formula & space group & case & method & remark & calculated VBM–CBM gap [eV] & expt. \\
\hline
CaFeOS & Cmc21 & - & DFT-PBEsol & doubtful: the gap is so narrow that the bands may be crossed or inverted & 0.10 & CaFeOS (polar hexagonal layered, CaZnOS type, P63mc): band gap = 1.43 eV (powder, diffuse reflectance UV-visible spectroscopy) \\
trigonal MgZn5Se2Te4 & P3m1 & -1.2% biaxial strain in the (0001) plane & GLLB-SC & - & 1.32 & - \\
monoclinic MgPb3S4 & C2/m & +2% biaxial strain in the (001) plane, other dimensions held & TPSSh & - & 1.41 & - \\
rhombohedral CdNbO3 & R-3 & - & DFT-PBEsol & - & 0.00 & - \\
tetragonal Fe3Pt2Pd & P4/mmm & spins parallel & DFT (LDA) & - & 0.00 & - \\
tetragonal Hf2Ir2Co2InGa & P-4m2 & - & DFT (r2SCAN) & - & 0.00 & - \\
monoclinic HfPtS4 & P2/m & - & r2SCAN+rVV10 & - & 0.96 & - \\
tetragonal HfGeO4 & I4_1/amd & - & hybrid DFT (HSE06) & - & 6.29 & - \\
cubic UPdCu4 & F-43m & - & DFT (r2SCAN) & - & 0.22 & - \\
trigonal Sr2MgH6 & P-3m1 & +2% uniaxial strain along [11-20] & DFT-PBEsol & - & 2.38 & - \\
ZnIn3AsSe4 & P1 & P1 order with 44% unlike pairs & hybrid DFT (HSE06) & - & 1.66 & - \\
SnSi5 & C222 & on the lattice of GeSi5 & hybrid DFT (HSE06) & - & 0.73 & - \\